DFT results

Crystal  Space group  System  Functional  Result  experiment
Sc7Ag2Te2  Imm2  -  r2SCAN+rVV10  elastic shear modulus 35 GPa; elastic modulus 90 GPa  -
monoclinic Al14Mg3O24  #8  -  DD-r2SCANH  difference between the lowest direct and fundamental band gaps (E_dir − Eg) in DD-r2SCANH 0.15 eV  -
orthorhombic Co2Ba3O7  #68  -  HSE06  calculated E_gap 1.21 eV  -
Bi6MoO12  R-3  -  r2SCAN+rVV10  net magnetic moment μ 0.00 Bohr magnetons per atom  -
Ag4ZnSi2S7  Cc  -  HSE06  ΔHf -0.55 eV per atom  -
orthorhombic Co2U3Si7  #65  -  r2SCAN  cell volume per atom 16.4 A^3/atom  -
orthorhombic ScGdO3  #73  ion: Cu, by: interstitial, directions: 1  r2SCAN (on a learned potential's structures, which DFT didn't relax again where its forces were small, with any size correction from that potential's own relaxations)  interstitial Cu migration barrier along the lowest-energy path 0.688 eV  -
orthorhombic GaZn2O2N  #36  -  r2SCAN+rVV10  elastic shear modulus 61 GPa; elastic modulus 164 GPa  -
In24HfAs7Se24  P1  -  r2SCAN+rVV10  mass per unit volume 5.44 g/cm3; energy above the convex hull of competing phases 111 meV per atom; cohesive energy of the solid 3.32 eV per atom  -
hexagonal Al3Ni2Ba(10-10) slab  #191  no spin  r2SCAN  workfunction 2.34 eV  -
ScAl2B6  P6/mmm  -  r2SCAN  elastic shear modulus 149 GPa; elastic modulus 358 GPa  -
rhombohedral HfS2  #166  -  HSE06  calculated E_gap 1.94 eV  HfS2 (1T layered, P-3m1): band gap 2.0 eV